Computed values

Calculations on Pd₈Al (C2/m) (lattice fixed to that of Au₈Al) with DFT (LDA) yield a computed band gap Eg of 0.00 eV.
Calculations on coesite (silicon dioxide) (C2/c) with hybrid DFT (HSE06) yield a conduction-band effective mass of 0.47 m_0. Experiment gives SiO2 (amorphous) an electron mass of 0.5 m_e (film, tunnelling effective mass, thermally grown thin oxide, Fowler-Nordheim tunnelling).
Calculations on MnGa₄ (Im3̄m) with DFT (r2SCAN) (remark: not the ground state) yield a volume of 17.1 Å³/atom.
With DFT (LDA), we obtain for YMn2Ga2 (I4/mmm) (remark: not the ground state) a magnetization M of 0.77 μB/atom.
With hybrid DFT (HSE06), we obtain for Mg2Pb5S5Se2 (Cm) (-3% uniaxial strain along [010], other dimensions held) a computed band gap Eg of 0.82 eV.
Calculations on Hg₅SeTe₄ (I4̄m2) (lattice fixed to that of Cd₅SeTe₄) with DFT (r2SCAN) yield a mean nearest-neighbour (NN) spacing of 2.792 Å and a ⟨dNN⟩ (Hg site, 4-fold coordination) of 2.804 Å.
Calculations on TiCr₅Ga₂ (P4̄m2) (uniaxial strain ε = +3% along [100]) with DFT (PBEsol) yield a volume of 12.4 Å³/atom.
Calculations on Co3Ni4 (R3) (+4.5% shear strain between [1-100] and [0001]) with OFR2 yield a magnetization M of 1.08 μB/atom.
With hybrid DFT (HSE06), we obtain for AlGaTe2 (P4/nmm) (-1.5% biaxial strain in the (001) plane) a strain energy per atom of 4.132 meV atom⁻¹ and a half-trace of the in-plane stress tensor (compression negative) of -2.125 GPa.
Calculations on Co₅NiCu₄ (P3m1) with hybrid DFT (HSE06) yield an electronic density of states near the Fermi level (within about 0.2 eV) of 0.357 states/eV per atom, a spin polarization ratio near the Fermi energy of -36.32 % and a maximum spin magnetic moment on a single atom of 2.195 Bohr magnetons.
Calculations on Sb₃SeS (Cmcm) with BEEF-vdW yield a volume of 28.7 Å³/atom.
With DFT (PBEsol), we obtain for Ba2C2Br (C2/c) an electronic density of states near the Fermi level (within about 0.2 eV) of 0.383 states/eV per atom.
With AM05, we obtain for iron digermanide (P4/mmm) (ferromagnetic order) (remark: doubtful: it includes the strain energy of another functional's geometry) a formation enthalpy of -0.15 eV/atom.
Calculations on La₂Mo₂C₃ (C2/m) ((100)-plane biaxial strain: +1.5%) with optB88-vdW yield a strain energy per atom of 3.936 meV atom⁻¹ and a half-trace of the in-plane stress tensor (compression negative) of 2.369 GPa.
Calculations on ScGe2BiTe5 (P3m1) with optPBE-vdW yield a formation enthalpy of -0.44 eV/atom.
Calculations on V₂NiRu₇Si₆ (Fmm2) ((001)-plane biaxial strain: -2.25%) with DFT (PBEsol) yield a volume of 12.1 Å³/atom.
Calculations on hexagonal indium(III) nitride with PET-OMat-S+D3(BJ) (machine-learned potential) yield an elastic modulus C44 of 54.56 GPa, a Poisson's ratio (Hill) of 0.304, an empirical-model Hv of 8.753 GPa, an aggregate compressional wave velocity VP of 5.511 km s⁻¹, a vt (polycrystal) of 2.922 km s⁻¹ and a θD from the mean sound velocity of 387.8 K. As measured, InN (P63mc) has a Vickers hardness of 11.2 GPa and a Debye temperature of 660 K (298 K). As measured, InN (P63mc) has a C44 of 55 GPa (film, grazing-incidence inelastic x-ray scattering).
Calculations on Co₂Pt₂Cu₃ (R3m) with EAM (force field) (remark: without LO-TO splitting) yield a highest phonon wavenumber at q = 0 (without LO–TO splitting) of 282 cm-1.
With TM, we obtain for B19 VPt (Pmma) (remark: doubtful: the cell isn't fully relaxed) an electronic density of states near the Fermi level (within about 0.2 eV) of 0.994 states/eV per atom and a Fermi-surface average of vF of 3.155 10⁵ m/s.
With SevenNet-0 (machine-learned potential), we obtain for Pb₃Ge₂O₇ (R3̄c) an elastic modulus C44 of 16.50 GPa, a Poisson's ratio (Hill) of 0.310, an aggregate compressional wave velocity VP of 2.179 km s⁻¹, a vt (polycrystal) of 1.143 km s⁻¹ and a θD from the mean sound velocity of 143.9 K.
With PBEsol+SOC, we obtain for FeGaZn (Pmmm) an electronic density of states near the Fermi level (within about 0.2 eV) of 0.506 states/eV per atom, a maximum spin magnetic moment on a single atom of 1.136 Bohr magnetons and a maximum on-site orbital magnetic moment (absolute value) of 0.033 Bohr magnetons.
Calculations on Sc₃Ga₂Al₃P₈ (Cmm2) ((001)-plane biaxial strain: +1.6%) with DFT (r2SCAN) yield a volume of 22.8 Å³/atom.
With optPBE-vdW, we obtain for In₅Ga₃Bi₈ (C2/m) (remark: doubtful: it includes the strain energy of another functional's geometry) a formation enthalpy of 0.10 eV/atom.
Calculations on CsCr₅S₈ (C2/m) (pressure: 0.5 GPa) with DFT (r2SCAN) yield a maximum spin magnetic moment on a single atom of 3.086 Bohr magnetons.
Calculations on sodium bismuth tungstate (C2/m) with DFT (PBEsol) yield a volume of 13.3 Å³/atom.
Calculations on Ni2CuAuSe8 (C2/m) (on the lattice of Ni2CuAuTe8) with PBEsol+DMFT yield a largest screened d-shell local moment in the paramagnetic phase of 0.185 Bohr magnetons, a max. instantaneous d moment of 1.105 Bohr magnetons and an effective mass enhancement of 1.201.
With DFT (r2SCAN), we obtain for Hg₄MgSe₂Te₃ (R3m) a calculated density of 6.982 g/cm3, a mean nearest-neighbour (NN) spacing of 2.749 Å, a cell length a of 4.518 Å, a cell parameter along the c axis of 55.18 Å and a ⟨dNN⟩ (Mg site, 4-fold coordination) of 2.709 Å.
With HSEsol, we obtain for IrRu (P-3m1) a computed band gap Eg of 0.00 eV.
With MACE-MPA-0 (machine-learned potential), we obtain for Cu₃InSe₆ (Cmmm) an isotropic shear modulus μ (Hill approximation) of 7.36 GPa, a VRH Young's modulus of 21.23 GPa, a Poisson's ratio (Hill) of 0.442, an aggregate compressional wave velocity VP of 3.446 km s⁻¹, a vt (polycrystal) of 1.115 km s⁻¹ and a θD from the mean sound velocity of 135.2 K.
Calculations on In₂Ga₂N₃As (Pm) with DFT (PBEsol) yield a formation enthalpy of 0.03 eV/atom.
With EV93, we obtain for Pb4Cd2TeSSe4 (C2) (+1.6% biaxial strain in the (100) plane, other dimensions held) a computed minimum vertical band gap of 1.027 eV.
With PBEsol+DMFT, we obtain for Ti₂ScN (R3̄m) a largest screened d-shell local moment in the paramagnetic phase of 0.142 Bohr magnetons, a max. instantaneous d moment of 1.561 Bohr magnetons and an effective mass enhancement of 1.138.